With DFT (PBEsol), we obtain for Al5Rh4Ru in P4/mmm, #123 an energy of formation of -1.02 eV per atom.
Calculations on Zn5In2S8 in I-4m2 with PBEsol+D3 (remark: doubtful: it includes the strain energy of another functional's geometry) yield an energy of formation of -0.75 eV per atom.
With AFQMC, we obtain for BiPTe2Br2 in Pm, #6 a cohesive energy of 2.553 eV/atom.
With r²SCAN+D3(BJ), we obtain for LuYGe2O7 in C2, #5 a volume of 13.7 Å³ per atom.
Calculations on Ag3Ga in Pm-3m (+0.8% biaxial strain in the (111) plane) with hybrid DFT (HSE06) yield a density of states within about 0.2 eV of the Fermi level of 0.284 states/eV per atom, a mean Fermi velocity of 12.75 10⁵ m/s, an energy relative to the unstrained cell of 1.013 meV/atom and a mean in-plane stress, positive in tension of 1.197 GPa.
With DFT (r2SCAN), we obtain for Cd4K2Cs2AsP3 in Cm, #8 an energy of formation of -0.48 eV per atom.
Calculations on HgHCl in P1, #1 with PET-OMAD-S+D3(BJ) (machine-learned potential) yield a volume of 20.6 Å³ per atom.
With PBEsol+SOC, we obtain for BaAsH in P2_1/m, #11 (remark: without LO-TO splitting) a top optical phonon of 1867 cm⁻¹.
Calculations on La2SeF2Cl2 in R-3m, #166 (-1.2% uniaxial strain parallel to [1-100]) with PET-MAD-S 1.6+D3(BJ) (machine-learned potential) yield a volume of 22.1 Å³ per atom.
When Co (P63/mmc) is measured, the ordered moment is 1.71 μB (powder, for Co). With PBEsol+SOC, we obtain for hcp Co in P63/mmc a density of states within about 0.2 eV of the Fermi level of 0.864 states/eV per atom, a largest spin moment on one atom of 1.582 μB and a largest orbital moment on one atom, in size of 0.071 μB.
With CHGNet 0.3.0 (machine-learned potential), we obtain for Zn2BeS3 in P3m1, #156 (pressure: 1 GPa) a volume of 18.2 Å³ per atom.
In the lab, TaAs (I41md) shows a highest zone-centre phonon of 260.9 cm⁻¹ (non-centrosymmetric body-centred tetragonal, single crystal, 300 K, polarized Raman scattering). Calculations on tantalum monoarsenide in I4_1md, #109 with AM05 (remark: without LO-TO splitting) yield a top optical phonon of 260 cm⁻¹.
With hybrid DFT (HSE06), we obtain for CuPtLa2Ge2 in P-6m2, #187 a calculated band gap of 0.00 eV.
Calculations on Sr3Ba3As4P2 in P-62m, #189 with DFT (r2SCAN) yield an elastic Debye temperature of 234.7 K.
With AM05, we obtain for CaBa5 in P4/mmm, #123 a density of states within about 0.4 eV of the Fermi level of 1.166 states/eV per atom.
Calculations on Al3PdIr2 in P4/mmm, #123 with PET-OMat-S (machine-learned potential) yield a bulk modulus of 191 GPa.
Calculations on MgZn5S5Se in P3m1 with PBEsol+D3 (remark: doubtful: it includes the strain energy of another functional's geometry) yield an energy of formation of -0.96 eV per atom.
Calculations on Hg2Cd2MgSe5 in I-4m2, #119 with hybrid DFT (HSE06) yield a calculated band gap of 0.98 eV.
With B3LYP, we obtain for AlTlZnSe3Te in P1, #1 a calculated smallest direct gap of 1.631 eV.
Calculations on Nb4CN3 in Cmm2, #35 with DFT (r2SCAN) yield a calculated band gap of 0.00 eV.
As measured, unstrained PtSb2 (geversite, pyrite type, Pa-3) has a density of 10.91 g/cm³. With DFT (r2SCAN), we obtain for geversite (platinum diantimonide) (-0.75% (001) biaxial strain) a density of 10.71 g/cm³, a mean distance to the nearest neighbour of 2.683 Å, a shortest distance from Sb to its first shell of neighbours of 2.683 Å, a longest distance from Sb to its first shell of neighbours of 2.798 Å and a strain normal to the (001) plane of 0.342 %.
Calculations on YAgAu2 in I4/mmm with BEEF-vdW yield a density of states within about 0.2 eV of the Fermi level of 0.508 states/eV per atom and a mean Fermi velocity of 7.047 10⁵ m/s.
With DFT (PBEsol), we obtain for Mo4B2SnGe in P-6m2 a resistivity at 300 K of 28.0 μΩ cm.
With DFT (PBEsol), we obtain for Al3InP3As in R3m, #160 a volume of 22.2 Å³ per atom.
Calculations on ordered NbAs0.5P0.5 in Pmc2_1, #26 with DFT (PBEsol) yield a calculated band gap of 0.00 eV.
With BEEF-vdW, we obtain for Ta4CN3 in P2/m a density of states within about 0.2 eV of the Fermi level of 0.308 states/eV per atom.
Calculations on Cd2ZnSe3 in I-4m2 (at 1.5 GPa) with Stillinger-Weber (force field) yield a volume of 25.3 Å³ per atom.
Calculations on ordered Cs0.5Rb0.5O in C222_1, #20 with r²SCAN+D3(BJ)-ATM yield a hole mass (harmonic mean over directions) of 4.364 m_e, a highest zone-centre vibration of the computed cell of 829.0 cm⁻¹ and an energy of mixing from CsO and RbO in the Cmce structure of 6.704 meV/atom.
With r²SCAN+rVV10, we obtain for ordered InP0.5Sb0.5 in I-42d, #122 a hole mass (harmonic mean over directions) of 0.078 m_e.
With hybrid DFT (HSE06), we obtain for AlGa3SbP3 in Pm, #6 (with the lattice vectors of Ga3AlSbAs3) a calculated smallest direct gap of 0.798 eV.
With DFT (r2SCAN), we obtain for chalcopyrite cadmium germanium diphosphide in I-42d, #122 (-0.5% (001) biaxial strain) an energy relative to the unstrained cell of 0.352 meV/atom and a mean in-plane stress, positive in tension of -0.506 GPa.
With DFT (r2SCAN), we obtain for wurtzite magnesium telluride in P6_3mc, #186 (-2% uniaxial strain parallel to [11-20]) an energy relative to the unstrained cell of 1.634 meV/atom and a uniaxial stress, positive in tension of -0.780 GPa.